First-principles data

| crystal | space group | system | method | remark | result | measured |
|---|---|---|---|---|---|---|
| Sc<sub>5</sub>RhPt<sub>4</sub> | P4/mmm | - | DFT-LDA | - | density of states within about 0.2 eV of the Fermi level 0.580 states/eV per atom | - |
| WSSe | P-6m2 | - | r²SCAN+D3(BJ) | - | volume 19.2 Å³ per atom | - |
| AlSn<sub>2</sub>NbO<sub>6</sub> | Amm2 | - | MACE-MPA-0 (machine-learned potential) | doubtful: it relaxed to a cell whose proportions differ from the given one's by over 8%; without LO-TO splitting | highest zone-center phonon frequency 646 cm⁻¹ | - |
| ZrPt<sub>2</sub>Se<sub>6</sub> | C2/m | - | PET-MAD-S 1.6+D3(BJ) (machine-learned potential) | - | formation energy -0.80 eV per atom | - |
| NaIn4I5 | R-3m | +1.2% biaxial strain in the (0001) plane | HSE06 hybrid DFT | - | calculated band gap 2.08 eV | - |
| Al2SeS | - | sheet | LDA+SOC | - | hole mass (harmonic mean over directions) 2.452 m_e | - |
| AgSbTe<sub>2</sub> | Amm2 | - | HSE06 hybrid DFT | - | calculated band gap 0.00 eV | AgSbTe2 (alloy, Fm-3m): optical gap = 0.38 eV (295 K, infrared diffuse reflectance onset) |
| C<sub>10</sub>H<sub>15</sub>N<sub>3</sub>O<sub>8</sub> | P1 | P = 2 GPa | TASK | doubtful | mean electron effective mass 4.43 electron masses | - |
| Mg<sub>3</sub>CdF<sub>8</sub> | Cmmm | +3% equibiaxial strain in (100) | GGA-PBEsol | without LO-TO splitting | highest zone-center phonon frequency 488 cm⁻¹ | - |
| PtIn<sub>2</sub> | I4/mcm | - | HSE06 hybrid DFT | - | volume 20.5 Å³ per atom | PtIn2 (Fm-3m): volume = 21.37 Å³/atom (diffraction) |
| IrGa2Al6 | P-62m | - | SCAN | - | density of states within about 0.2 eV of the Fermi level 0.293 states/eV per atom | - |
| Nb<sub>3</sub>Mn<sub>2</sub>Pd | P4/mmm | - | MACE-MPA-0 (machine-learned potential) | without LO-TO splitting | highest zone-center phonon frequency 246 cm⁻¹ | - |
| BaOsF<sub>6</sub> | R-3m | P = 10 GPa | AM05 | - | net magnetic moment 0.25 μB per atom | - |
| Li<sub>2</sub>AgIn | F-43m | - | GGA-PBEsol | - | density 5.768 g/cm³; mean distance to the nearest neighbour 2.807 Å; lattice constant a 6.483 Å; mean distance from the Ag site to its 8 nearest neighbours 2.807 Å | a = 6.58 Å (X-ray powder diffraction) |
| Sr<sub>3</sub>Au<sub>2</sub>Sn<sub>3</sub>Pb | P1 | P1 atomic arrangement with 50% mixed pairs | optB88-vdW | - | calculated band gap 0.00 eV | - |
| Ni<sub>2</sub>Ge | P6<sub>3</sub>/mmc | - | PBEsol+DMFT | - | largest lasting moment of a d shell in the paramagnet 0.086 μB; largest instantaneous moment of a d shell 0.995 μB; mass enhancement of the quasiparticles 1.360 | - |